Computed values

| Crystal | Space group | Case | Functional | Remark | Result | experiment |
|---|---|---|---|---|---|---|
| monoclinic VTeI | P21/m | - | HSE06+D3 | - | a 6.537 Å; b 3.930 Å; lattice parameter c 6.806 Å; theoretical density 5.803 g/cm^3; avg. NN distance rNN 2.692 Å; cell angle beta (conventional cell) 90.65 ° | - |
| rhombohedral Mo2Ru4CuAl | R-3m | (11-20) surface plane, film thickness 8.5 Å | GGA-PBEsol | - | electronic DOS in a window of about ±0.2 eV centered on the Fermi energy 0.682 states/eV per atom | - |
| orthorhombic La2Sb | Pnma | - | GGA-PBEsol | doubtful: it relaxed to a cell whose proportions differ from the given one's by over 8% | ΔEf -0.87 eV per atom | La2Sb (I4/mmm): formation enthalpy -293.8 kJ/mol (300 K, direct-reaction isoperibol calorimetry) |
| wurtzite-derived MgGeN2 | - | Zn_Mg, sublattice concentration 1/8 | evGW0@PBEsol | - | computed largest gap near EF 4.255 eV; computed HOMO-LUMO energy gap ΔEHL 4.255 eV | MgGeN2 (Pna21): band gap 4.28 eV (film, optical transmittance) |
| rhombohedral Na4RuH6 | R-3c | Re_Ru, sublattice concentration 1/4 | GGA-PBEsol | - | substitution energy 2.22 eV | - |
| orthorhombic CsSnF3 | Pnma | - | HISS+SOC | doubtful: this method may have relaxed the cell to another structure than the given one | computed bandgap energy 5.00 eV | - |
| tetragonal Cs2PbCl2At2 | I4/mmm | - | DFT-LDA | - | me* 0.30 m0 | - |
| La6RuIr2Rh | R3 | neutral Rh interstitial, 30-atom cell | GGA-PBEsol | - | electronic DOS in a window of about ±0.4 eV centered on the Fermi energy 0.529 states/eV per atom | - |
| monoclinic TaSn2PtSe8 | Pm | 2D sheet, thickness of 2 layers | r2SCAN+D3(BJ) | - | cleavage energy Ecl 0.35 J/m2 | - |
| tetragonal Ba2Au | I4/mcm | - | GGA-PBEsol | - | V/N 38.4 Å^3/atom | - |
| monoclinic Ta2NbWSi8 | P2/m | Nb_Ta^0 (site 1 of 2), relative to the pure elements, supercell of 24 atoms | GGA-PBEsol | - | energy of formation -0.17 eV | - |
| cubic Zr4Rh4SbAs3 | P-43m | - | GAM | - | bulk modulus K 127 GPa | - |
| BaTeI | Immm | (010) surface, 16.2 Å film | r2SCAN meta-GGA | - | computed direct gap Eg,dir 1.346 eV | - |
| monoclinic Ba7ZrCa4Au4 | Cm | middle dopant pair | r2SCAN+SOC | doubtful: it includes the strain energy of another functional's geometry | pairwise interaction energy ΔE_int (positive = repulsive) 0.063 eV | - |
| orthorhombic TiWMoAl9 | Fmm2 | V_Al^0 (next to 8 Al, 2 Mo and 2 Ti), 36-atom simulation cell | GGA-PBEsol | - | electronic DOS in a window of about ±0.4 eV centered on the Fermi energy 0.293 states/eV per atom | - |
| orthorhombic Cd4HgS4Te | Imm2 | - | PET-OMat-S (machine-learned potential) | - | ΔEf -0.49 eV per atom | - |
| MgZn3STe3 | Pm | - | r2SCAN meta-GGA | - | a 7.339 Å; b 4.244 Å; lattice parameter c 7.409 Å | - |
| tetragonal Al4PAs2Sb | I-42m | (100) surface plane, film thickness 11.5 Å | GGA-PBEsol | - | valence band maximum below the vacuum level 5.05 eV | - |
| tetragonal Al2AsBi | I-42d | (110) surface plane, film thickness 6.4 Å | PET-OMAD-S (machine-learned potential) | - | γ_surf 0.58 J/m2 | - |
| rhombohedral HfZr2NbN4 | R3m | (11-20) surface plane, film thickness 7.9 Å | HSE06 hybrid DFT | - | electronic DOS in a window of about ±0.2 eV centered on the Fermi energy 0.339 states/eV per atom | - |
| Ta4Al2CN | P-3m1 | (11-20) surface, 6.0 Å film | HISS | - | work function φ 3.76 eV | - |
| orthorhombic Cd5S3SeTe | Imm2 | (010) surface plane, film thickness 8.5 Å | BEEF-vdW | doubtful: it includes the strain energy of another functional's geometry | γ_surf 0.33 J/m2 | - |
| rutile PbO2 | - | - | HSE06 hybrid DFT | - | computed largest gap near EF 0.396 eV; computed HOMO-LUMO energy gap ΔEHL 0.396 eV | optical gap 1.7 eV (β) |
| LuSc3C3 | Cc | - | HSE06 hybrid DFT | - | ΔEf -0.58 eV per atom | - |